Computed values

Crystal & Symmetry & System & Functional & Remark & Result & lab value \\
\hline
Pb$_{2}$CGe & R3m & [0001], [1$\bar{1}$00] shear strain component = +5.4% & DFT (PBEsol) & - & density of states at the Fermi level 0.257 states/eV per atom; energy relative to the unstrained cell 4.828 meV/atom; shear stress 1.085 GPa & - \\
ordered Ba$_{0.25}$Sr$_{0.75}$VO$_{3}$ & P4/mmm & - & PBE+U & - & largest spin moment on one atom 1.220 μB & - \\
ordered MoSeTe$_{0.5}$S$_{0.5}$ & - & ultrathin sheet, +0.75% in-plane biaxial strain & DFT (PBE) & without LO-TO splitting & highest zone-center phonon 330 cm-1 & - \\
Sc$_{2}$O$_{3}$ (scandium oxide) & R$\bar{3}$c & [0001] axis strained uniaxially by -2% & HSE06 hybrid DFT & - & calculated smallest direct gap 6.154 eV & unstrained Sc2O3 (cubic, Ia-3): band gap = 6.0 eV \\
Cu$_{2}$Li$_{2}$NCl & Immm & - & DFT (PBEsol) & doubtful & electron effective mass 0.42 m_e & - \\
ZrNbO$_{2}$ (zirconium niobium oxide) & P$\bar{6}$ & same cell size and shape as ZrWO$_{2}$ & DFT (PBE) & - & mean distance to the nearest neighbour 2.149 Å; mean distance from the Nb site to its 6 nearest neighbours 2.255 Å & - \\
Pb$_{2}$HfSnO$_{6}$ (lead hafnium tin oxide) & P4/mmm & - & HSE06 hybrid DFT & - & calculated smallest direct gap 3.600 eV & - \\
zinc-blende InSb & F-43m & - & PET-OMat-S (machine-learned potential) & - & energy relative to the wurtzite structure 0.03 meV/atom & - \\
ordered In$_{0.5}$Ga$_{0.25}$Al$_{0.25}$P & P$\bar{4}$m2 & under biaxial strain of +1% in the (001) plane & r2SCAN meta-GGA & - & hole mass (harmonic mean over directions) 0.243 m_e; energy relative to the unstrained cell 1.553 meV/atom; mean in-plane stress, positive in tension 1.110 GPa & - \\
Co-Rh-Al compound CoRhAl & P3m1 & - & RPBE & - & magnetic moment 0.37 μB/atom & - \\
Ti$_{3}$CN$_{2}$ & Cmmm & - & PET-OMat-S (machine-learned potential) & - & volume 9.8 Å³/atom & - \\
Ag-Au compound Ag$_{3}$Au & P4/mmm & - & DFT (PBE) & - & calculated band gap 0.00 eV & - \\
delta-WN & P-6m2 & - & DFT (PBEsol) & without LO-TO splitting & highest zone-center phonon 499 cm-1 & - \\
rutile SnO2 & P42/mnm & - & GW (G0W0 from LDA) & - & calculated smallest direct gap 2.707 eV & band gap = 3.8 eV (rutile, powder, UV-vis-NIR diffuse reflectance) \\
CrOBr & - & ultrathin sheet & DFT (PBEsol) & - & ionization potential 5.14 eV & - \\
VN (vanadium nitride) & P6$_{3}$/mmc & same cell size and shape as MoN & DFT (PBE) & - & mean distance to the nearest neighbour 2.176 Å; mean distance from the V site to its 6 nearest neighbours 2.176 Å & - \\